DFT results

When monoclinic Ag$_{23}$InBAs$_7$S$_{32}$ in Cm is calculated with r2SCANh, the computed E$_g$ is 1.14 eV.
We ran r²SCAN on cubic Ni$_9$Pd$_2$B$_{10}$ in Pm$\bar{3}$m and found that its compression modulus is 231 GPa.
We ran G₀W₀@r2SCAN on orthorhombic Ba$_2$BeS$_2$F$_2$ in Ibam and found that its computed E$_g$^QP (G₀W₀) is 5.56 eV.
We ran r²SCAN on a tetragonal NaSr$_3$LaTi$_5$O$_{15}$(110) slab in I$\bar{4}$2m and found that its surface energy σ is 1.21 J/m².
We ran r²SCAN on an orthorhombic CuMg$_{14}$AlO$_{16}$(010) slab in Pmmm (remark: may be polar) and found that its surface energy σ is 1.05 J/m².
When orthorhombic Hf$_2$TaO$_5$N in Pca2$_1$ is calculated with HSE, the computed minimum direct energy gap is 4.13 eV, the density is 9.74 g/cm³ and the energy relative to competing phases is 50 meV/atom.
We ran r2SCAN+rVV10 on rhombohedral Sr$_2$TeS in R$\bar{3}$m and found that its volume is 31.8 Å^3/atom.
We ran r²SCAN on triclinic Tl$_{13}$Sb$_5$O$_2$ in P$\bar{1}$ and found that its computed E$_g$ is 0.00 eV.
We ran r²SCAN on ScRu2OsAlSi3 in P-1 and found that its density is 7.77 g/cm³, its energy relative to competing phases is 105 meV/atom and its E$_{coh}$ is 5.98 eV per atom.
When orthorhombic Zn$_5$S$_3$F$_4$ in C222$_1$ is calculated with r2SCAN+rVV10, the compression modulus is 93 GPa.
We ran HSE on Ta3O6N in Pa-3 and found that its volume is 18.7 Å^3/atom.
We ran HSE06+D3 on alpha-GaO(OH) in Pnma and found that its computed E$_g$ is 5.67 eV. As measured, GaO(OH) (Pnma) has a band gap of 5.27 eV (film).
We ran r²SCAN on orthorhombic BaCu$_2$VO$_5$ in P2$_1$2$_1$2$_1$ and found that its volume is 14.3 Å^3/atom.
When interstitial Cl (Cl$_\text{i}$) in monoclinic RaSi$_5$PN$_9$ in Cm is calculated with the study of a defect (r2SCAN, against HSE06's band edges), the defect formation energy E$_f$ (E$_F$ at midgap, most favorable chemical potentials) is 5.92 eV and the formation energy of interstitial Cl at mid-gap, referenced to elemental Cl is 2.78 eV.
We ran r2SCANh on monoclinic Cu$_{24}$As$_7$PoS$_{31}$Cl in Cm and found that its computed E$_g$ is 0.75 eV.
When tetragonal NaCeGe$_2$N$_4$ in I$\bar{4}$ is calculated with HSE, the computed minimum direct energy gap is 3.66 eV and the computed E$_g$ (with SOC) is 3.58 eV.
When Sr2CaO3 in P-3m1 is calculated with r2SCAN+rVV10, the formation enthalpy is -3.10 eV per atom.
When trigonal Au$_{18}$Al$_{17}$PS$_{36}$ in P$\bar{3}$m1 is calculated with B3LYP, the magnetization M is 0.00 μB/atom.
We ran r²SCAN on MgZn9In2Te12 in R3m and found that its compression modulus is 45 GPa.
When tetragonal AuSn$_3$Se$_2$ in I4/mmm is calculated with r2SCAN+rVV10, the shear modulus is 26 GPa and the elastic modulus (E) is 68 GPa.
When hexagonal BaMg$_{27}$B$_{48}$ in P$\bar{6}$2m is calculated with GGA-PBEsol, the magnetization M is 0.00 μB/atom.
We ran r²SCAN on tetragonal CoSn$_2$ in I4/mcm and found that its shear modulus is 67 GPa and its elastic modulus (E) is 165 GPa.
When a hexagonal Hf$_2$N$_2$Te(0001) slab in P6$_3$/mmc is calculated with r²SCAN, the surface energy σ is 0.65 J/m².
We ran r²SCAN on an orthorhombic YCo$_4$B$_2$C(131) slab in Cmmm and found that its surface energy σ is 1.80 J/m².
When monoclinic Mg$_5$In$_4$Ga$_2$O$_8$(PO$_4$)$_4$ in C2/m is calculated with r2SCAN+rVV10, the density is 4.83 g/cm³, the energy relative to competing phases is 40 meV/atom and the E$_{coh}$ is 5.27 eV per atom.
When orthorhombic KNb$_3$O$_8$ in Cmcm is calculated with r²SCAN, the formation enthalpy is -2.85 eV per atom.
When orthorhombic Cs$_3$TaO$_4$ in Pnma is calculated with r²SCAN, the shear modulus is 8 GPa and the elastic modulus (E) is 21 GPa.
When rhombohedral Ni$_2$TiRe$_2$TeO$_{14}$ in R3 is calculated with r2SCAN+U+rVV10, the density is 5.54 g/cm³ and the energy relative to competing phases is 57 meV/atom.
When Tl2U2O7 in Imma is calculated with r²SCAN, the compression modulus is 81 GPa.
When a trigonal Mg$_2$Sb$_4$SiI$_8$(0001) slab in P3m1 is calculated with r2SCAN+rVV10, the surface energy σ is 0.11 J/m².
We ran r²SCAN on monoclinic Hg$_{12}$Zn$_5$RhO$_{18}$ in Cm and found that its volume is 15.3 Å^3/atom.
When Li3YN2 in P-3m1 is calculated with the study of doping limits (r2SCAN, against HSE06's band edges), the p-type pinning level E$_{pin}$ − E$_{VBM}$ is 0.25 eV, the n-type doping limit below the CBM is 1.73 eV and the larger of the n-type and p-type doping limits is 1.73 eV.